TiO2 (P41212), at 4.5 GPa
functional: MACE-MPA-0 (machine-learned potential)
V/N: 15.5 Å3/atom
lab value: TiO2 (P42/mnm) at ambient pressure: volume = 10.41 Å³/atom (diffraction)

TiSiO4 (titanium orthosilicate) (No. 26)
functional: rigid-ion Morse (force field)
incompressibility: 23 GPa

Ba2ZrSnO6 (P4/mmm)
functional: PBEsol
formation energy per atom: -2.83 eV/atom

MoGeSi (No. 107), biaxially strained by +1.5% in the (001) plane, cell otherwise fixed
functional: PET-OMat-S (machine-learned potential)
strain energy per atom: 8.397 meV/atom
mean in-plane stress σ∥ (positive = tensile): 6.082 GPa

MgPbCl2Br2 (No. 8)
functional: PBE+D3(BJ)
mean Pb-site bond distance (CN = 6): 2.958 Å

Sr2H2ClBr (No. 99), shear strain of +6.75% between the [110] and [001] directions
functional: AM05
strain energy per atom: 6.965 meV/atom
shearing stress: 1.625 GPa

Co4HfNbSi4 (Cmmm)
functional: PBE
ρ: 7.854 g/cm^3
average distance from each atom to its closest neighbor: 2.351 Å
length of lattice vector a: 5.201 Å
lattice parameter b: 9.681 Å
c lattice constant: 5.202 Å
mean Nb-site bond distance (CN = 16): 2.942 Å

BaSrIrO4 (I4mm)
functional: PW91
average DOS within approximately ±0.2 eV of the Fermi level: 0.531 states/eV per atom

rock-salt lanthanum arsenide (No. 225), (001) in-plane biaxial strain of -1%
functional: PBEsol
ρ: 6.328 g/cm^3
average distance from each atom to its closest neighbor: 3.026 Å
minimum first-shell distance around La: 3.026 Å
maximum distance from La to its first-shell neighbors: 3.064 Å
lattice strain perpendicular to the (001) planes: 0.264 %

ZnSn3O4 (No. 99)
functional: HSE06@PBE
theoretical Eg^dir: 2.292 eV

Ge2InGaTe5 (No. 156), at 1 GPa
functional: rVV10
relative volume change: -2.620 %

BaSrInBiSe6 (No. 216)
functional: PBEsol
average DOS within approximately ±0.2 eV of the Fermi level: 0.673 states/eV per atom

NaLiTa2O6 (No. 146), under uniaxial strain of -1.5% in the [11-20] direction
functional: PET-OMAD-S (machine-learned potential)
strain energy per atom: 1.564 meV/atom
axial stress under uniaxial loading (tensile positive): -2.945 GPa

CSi2O6 (No. 21)
functional: GW (G0W0@PBE)
theoretical Eg^dir: 8.972 eV

In2AlGaTe6 (P1)
functional: mBJ
theoretical electronic band gap: 1.15 eV

TiMoS3Se (No. 156)
functional: LDA
remark: doubtful: it includes the strain energy of another functional's geometry
formation energy per atom: -1.12 eV/atom